{"compound": "HfP2O7", "space_group": "P-1", "method": "DFT (r2SCAN)", "static ε_r": 7.7}
{"compound": "CsNbO2F2", "space_group": "Amm2", "method": "DFT (r2SCAN)", "modulus of rigidity (G) [GPa]": 26, "Young's modulus [GPa]": 67}
{"compound": "BaZnSiS4", "space_group": "Ama2", "method": "r2SCAN+rVV10", "bulk modulus K [GPa]": 42}
{"compound": "PbSe2", "space_group": "I4/mcm", "method": "hybrid DFT (HSE06)", "calculated lowest direct bandgap [eV]": 0.73}
{"compound": "YRu3B2", "space_group": "P6/mmm", "method": "DFT (r2SCAN)", "modulus of rigidity (G) [GPa]": 111, "Young's modulus [GPa]": 289}
{"compound": "Sr21La6O26", "space_group": "R3m", "method": "DFT (r2SCAN)", "volumetric mass density [g cm⁻³]": 5.50, "formation energy with respect to competing phases [meV atom⁻¹]": 73, "cohesive energy [eV/atom]": 5.43, "electronic DOS g(E_F) [per eV per atom]": 0.18}
{"compound": "ZrWO5", "space_group": "P-1", "method": "r2SCANh", "static ε_r": 32.0}
{"compound": "NaLa2BiSeS", "space_group": "P3m1", "method": "rev-vdW-DF2", "atomic volume [Å^3/atom]": 29.7}
{"compound": "BaS2", "space_group": "Cmce", "method": "hybrid DFT (HSE06)", "calculated band gap E_g [eV]": 2.96, "experiment": "BaS2 (C2/c): band gap = 2.72 eV (nanostructure, diffuse reflectance)"}
{"compound": "Ti2Fe2Ir2ZnSi", "space_group": "R-3m", "method": "DFT (PBEsol)", "bulk modulus K [GPa]": 246}
{"compound": "PbGeTe2", "space_group": "R3m", "method": "hybrid DFT (HSE06)", "calculated band gap E_g [eV]": 0.97}
{"compound": "Cu2AuVSe4(10-10) surface", "space_group": "P-3m1", "method": "DFT (r2SCAN)", "E_vac − E_F [eV]": 5.72}
{"compound": "monoclinic PdSe2(31-1) surface", "method": "DFT (r2SCAN)", "surface energy σ [J/m2]": 0.61}
{"compound": "Cs4BeBi2", "space_group": "R-3m", "system": "temperature: 300", "method": "Boltzmann equation in r2SCAN+rVV10", "r²SCAN+rVV10 κ_l,avg at room temperature [W/(m K)]": 0.48, "smallest principal value of the lattice thermal conductivity tensor at room temperature from the Boltzmann transport equation with r²SCAN [W/(m K)]": 0.48, "ratio of largest to smallest principal lattice thermal conductivity at room temperature from the phonon Boltzmann equation at the r²SCAN level": 1.00, "mean relative spectral width of the phonon modes at room temperature from Boltzmann transport theory at the r²SCAN level [%]": 4.00, "ratio of coherence conductivity κ_c to total lattice thermal conductivity κ_L at room temperature (BTE with the r2SCAN functional) [%]": 13.03}
{"compound": "GaSiAsSe", "space_group": "R3m", "method": "DD-r2SCANH with spin-orbit coupling", "calculated band gap E_g [eV]": 1.45}
{"compound": "Sr3Nb4O8Te", "space_group": "P21/m", "method": "DFT (r2SCAN)", "volumetric mass density [g cm⁻³]": 5.90, "formation energy with respect to competing phases [meV atom⁻¹]": 34, "cohesive energy [eV/atom]": 6.26}
{"compound": "GaGeTe", "space_group": "R-3m", "method": "r2SCAN+rVV10", "bulk modulus K [GPa]": 33}
{"compound": "ZnNi4O5", "space_group": "C2/m", "method": "r2SCAN+U", "atomic volume [Å^3/atom]": 9.3}
{"compound": "ZnI3(010) surface", "space_group": "C2", "method": "DFT (r2SCAN)", "surface energy σ [J/m2]": 0.14}
{"compound": "PdIBr", "space_group": "R-3", "method": "DFT (r2SCAN)", "ΔE_f [eV/atom]": -0.31}
{"compound": "NiPd2O3", "space_group": "Cccm", "system": "temperature: 300", "method": "Boltzmann equation in PET-MAD, on a structure that the potential relaxed and DFT didn't", "ratio of coherences' conductivity κ_C to total lattice thermal conductivity at room temperature (Boltzmann equation, machine-learned force field) [%]": 0.65, "τ_4ph⁻¹/τ_tot⁻¹ for heat-carrying phonons at room temperature (machine-learned potential, Boltzmann equation) [%]": 8.1, "phonon mean free path at 50% cumulative lattice thermal conductivity at room temperature (BTE, machine-learning potential) [nm]": 152.6, "a-axis lattice thermal conductivity at room temperature (BTE, machine-learned potential) [W/(m K)]": 59.70, "b-axis lattice thermal conductivity at room temperature (machine-learned interatomic potential, phonon BTE) [W/(m K)]": 48.92, "lattice contribution to the c-axis thermal conductivity at room temperature from Boltzmann transport theory with a machine learning potential (MLP) [W/(m K)]": 63.31}
{"compound": "WC-type RuB", "method": "r2SCAN, harmonic", "softest optical mode frequency at the Γ point (r2SCAN, negative for an unstable mode) [1/cm]": 533, "r2SCAN wavenumber of the highest optical mode at Γ excluding the non-analytical term [1/cm]": 544, "ω_min at cell-doubling q-points (r2SCAN, negative if imaginary) [1/cm]": 167, "most negative vibrational frequency with the r2SCAN meta-GGA (0 if all frequencies are real) [1/cm]": 0, "highest r2SCAN phonon frequency [1/cm]": 718, "average phonon frequency (r2SCAN) [1/cm]": 390}
{"compound": "Na4Au2O", "space_group": "I4/mmm", "system": "(211) surface", "method": "DFT (r2SCAN)", "surface energy σ [J/m2]": 0.42}
{"compound": "BiCuTeSe", "space_group": "R3m", "method": "DFT (PBEsol)", "net magnetic moment μ [μB/atom]": 0.00}
{"compound": "HfCuSi", "space_group": "Pnma", "method": "DFT (r2SCAN)", "modulus of rigidity (G) [GPa]": 95, "Young's modulus [GPa]": 238}
{"compound": "ordered CsBr0.5Cl2.5", "space_group": "P21/m", "method": "r2SCAN+rVV10", "net magnetic moment μ [μB/atom]": 0.00}
{"compound": "Ba3Ir", "space_group": "Cmcm", "method": "optB86b-vdW", "atomic volume [Å^3/atom]": 40.0}
{"compound": "CaMg5Ta2O2N6", "space_group": "Pm", "method": "DFT (r2SCAN)", "d_h [pC/N]": 10.8, "maximum shear piezoelectric coefficient [pC/N]": 124.6, "largest squared coupling factor of the thickness-shear mode [%]": 60.8}
{"compound": "AlAsO4", "space_group": "I-4", "method": "Boltzmann equation in r2SCAN", "ratio of coherence conductivity κ_c to total lattice thermal conductivity κ_L at room temperature (BTE with the r2SCAN functional) [%]": 2.96, "ratio of largest to smallest principal lattice thermal conductivity at room temperature from the phonon Boltzmann equation at the r²SCAN level": 1.48, "smallest principal value of the lattice thermal conductivity tensor at room temperature from the Boltzmann transport equation with r²SCAN [W/(m K)]": 5.76, "mean relative spectral width of the phonon modes at room temperature from Boltzmann transport theory at the r²SCAN level [%]": 2.53, "isotropic average of the lattice thermal conductivity at room temperature at the r2SCAN level [W/(m K)]": 7.6}
{"compound": "GeV2O6", "space_group": "P-1", "method": "r2SCAN+U", "volumetric mass density [g cm⁻³]": 4.83, "formation energy with respect to competing phases [meV atom⁻¹]": 61}
{"compound": "NaCu3S3", "space_group": "P63/mmc", "method": "r2SCAN+rVV10", "atomic volume [Å^3/atom]": 17.0}
{"compound": "ZnSb2O4(210) surface", "space_group": "P42/mbc", "method": "r2SCAN+rVV10", "surface energy σ [J/m2]": 0.60}